Simulation summary

Task: estimate the r²SCAN+rVV10 result for Li3SnGe2 (Cmcm, No. 63).
Answer: crystallographic density D_x 4.25 g/cm3, energy relative to competing phases 73 meV atom⁻¹, cohesive energy per atom 2.98 eV atom⁻¹ and DOS at E_F 0.22 per eV per atom

Task: estimate the r2SCAN result for K8TaMo7O24 (Pm-3m, No. 221).
Answer: reflectivity difference ΔR between polarisations at λ = 633 nm 0 points, imaginary part of the interband dielectric function averaged over 800–2500 nm 0.9, average C_abs/V of a small sphere in water (λ = 700–1350 nm) 45.3 μm² per μm³ and average C_abs/V of a small sphere in water (λ = 400–700 nm) 4.9 μm² per μm³

Q: What does r2SCAN give for GdYH2O2 (Pmc21, No. 26)?
A: The maximum local moment m_max is 6.85 μ_B, the magnetization is 0.00 T and the E(lowest non-FM order) − E(FM) is -3 meV per magnetic atom.

Q: What does HSE06 give for CsTaN2 (I-42d)?
A: The calculated VBM–CBM gap is 3.20 eV.
In the lab, CsTaN2 (Fd-3m) shows a band gap of 2.2 eV (powder, diffuse reflectance).

Q: What does r²SCAN+U give for NbVO5 (P21/c, No. 14)?
A: The atomic volume is 16.3 Å3/atom.

Task: estimate the r²SCAN+rVV10 with independent particles and HSE06's gap, at long wavelengths result for W15Te6Se10S14 (P-6, No. 174) (gap: HSE06, wavelength: 589, thickness: 500).
Answer: static refractive index in the independent-particle approximation 3.46 and static birefringence Δn (IPA) 0.777

Task: estimate the r²SCAN+D4 result for Bi4As4O11S (P1) (remark: without LO-TO splitting).
Answer: highest Γ-point phonon frequency 724 cm-1

Q: What does r2SCAN give for SrLaOs2Ir2Si4 (C222, No. 21)?
A: The atomic volume is 17.9 Å3/atom.

Task: estimate the r²SCAN+rVV10 result for CaPb2SnSe4 (P4/mmm).
Answer: magnetic moment per atom 0.00 μ_B/atom

Q: What does r²SCAN+rVV10 give for KNaLi2Mg2Si2S8 (Pca21, No. 29)?
A: The modulus of rigidity is 16 GPa and the Young's modulus E is 41 GPa.

Task: estimate the HSE06 result for CdInPS (P3m1, No. 156).
Answer: calculated E_g (direct) 1.62 eV, calculated band-gap energy (incl. SOC) 1.58 eV, crystallographic density D_x 4.70 g/cm3 and energy relative to competing phases 14 meV atom⁻¹

Q: What does r2SCAN give for Mg4Ti3O10 (P-1, No. 2)?
A: The ion-clamped dielectric constant (r²SCAN) is 4.22.

Q: What does r2SCAN give for La3Cu3BiSb3 (C2)?
A: The atomic volume is 24.5 Å3/atom.

Q: What does r2SCAN give for Cs2TlSc(BO3)2 (001) (P21, No. 4)?
A: The ionization energy is 4.48 eV.

Q: What does r2SCAN give for Sr6Sn2NF (111) (Fm-3m, No. 225)?
A: The specific surface energy is 0.64 J m⁻².

Task: estimate the HSE06, on the structure from r²SCAN+U result for Cu2MnTi2O8 (Pmn21, No. 31).
Answer: ε_inf 5.45

Q: What does strained cells' levels (r²SCAN, without spin-orbit coupling) give for AuAlSnTe4 (I-4, No. 82) (temperature: 600, bands: hse06, carriers: holes, doping: 19)?
A: The hole deformation potential Ξ_h is 1.4 eV.

Q: What does AMSET (on r²SCAN's bands) give for Al32O47 (C2, No. 5) (wavelength: 193, thickness: 2000, diameter: 50, bias: 3, gap: HSE06, bands: semilocal)?
A: The electron drift mobility in the photodiode is 90.3 cm² V⁻¹ s⁻¹ and the mobility μ_p of holes in the photodiode material is 3.7 cm² V⁻¹ s⁻¹.

Q: What does r2SCAN give for Sr3Pb2Ti6SnO18 (Amm2, No. 38)?
A: The incompressibility is 67 GPa.

Task: estimate the r2SCAN result for Mg4Ag3 (I4/mmm).
Answer: crystallographic density D_x 5.36 g/cm3, energy relative to competing phases 2 meV atom⁻¹, cohesive energy per atom 2.39 eV atom⁻¹ and DOS at E_F 0.27 per eV per atom

Q: What does r2SCAN give for Zr2TiGeO8 (I-4, No. 82)?
A: The ion-clamped dielectric constant (r²SCAN) is 5.05.

Q: What does r2SCAN give for Si5C2N4 (10-10) (P63cm, No. 185)?
A: The ionization energy is 6.59 eV.

Task: estimate the r2SCAN result for Mn2Co4GeSi (R-3m, No. 166).
Answer: magnetic moment per atom 1.25 μ_B/atom

Task: estimate the HSE06 result for NaAlSi2O6 jadeite.
Answer: calculated VBM–CBM gap 7.43 eV

Q: What does a learned potential, harmonic, on a structure that the potential relaxed and DFT didn't give for B4CN2 (I41/amd, No. 141)?
A: The lowest zone-center optical phonon frequency (MLIP, imaginary shown as negative) is 219 cm-1, the highest zone-centre mode wavenumber from an ML force field neglecting LO/TO splitting is 1145 cm-1, the lowest phonon frequency at cell-doubling wavevectors from a machine-learning potential (negative if imaginary) is 115 cm-1, the largest imaginary phonon frequency from a machine-learning potential (given as negative, 0 if none) is -167 cm-1 and the upper limit of the phonon spectrum predicted by an ML potential is 1145 cm-1.

Q: What does r2SCAN give for the (11-20) surface of BeAlAsTe (P63mc)?
A: The ionization energy is 5.62 eV.

Q: What does r2SCAN give for La2AlI3 (P-6m2, No. 187)?
A: The calculated VBM–CBM gap is 0.00 eV.

Task: estimate the r2SCAN result for Ti3NbN4 (R-3m).
Answer: heat of formation -1.80 eV atom⁻¹

Task: estimate the r²SCAN+U result for V2SiB2O10 (C2) (temperature: 300).
Answer: phonon thermal conductivity in the c direction at 300 K from the BTE with r2SCAN+U force constants 3.70 W m⁻¹ K⁻¹

Task: estimate the Boltzmann transport at a constant relaxation time (r²SCAN's bands fitted to HSE06's, with spin-orbit coupling) result for LaScNi2Bi2 (P-4m2, No. 115) (temperature: 300, bands: hse06, doping: 20).
Answer: p-type Seebeck coefficient S (CRTA, p = 10²⁰ cm⁻³, T = 300 K) 74 μV/K, inertial (conductivity) effective mass at 300 K with 10²⁰ holes/cm³ 0.40 m0, p-type N_v*K* at 300 K and a carrier density of 10²⁰ cm⁻³ 1.6, p-type power factor maximised over carrier concentration at 300 K for a 10 fs scattering time 4.7 μW/(cm K²), p-type PF_max (best axis, 300 K, τ = 10 fs) 4.7 μW/(cm K²) and thermoelectric power factor (PF) anisotropy ratio, best/worst axis, with hole doping optimised for the best axis (T = 300 K) 1.0

Q: What does perturbation theory (r²SCAN) give for Zn4SiO6 (I-42d) (temperature: 300, bands: hse06, carriers: electrons, doping: 19)?
A: The ε_∞ (AMSET input) is 3.4.

Task: estimate the PBEsol result for TiWC2 (R-3m).
Answer: modulus of rigidity 222 GPa and Young's modulus E 544 GPa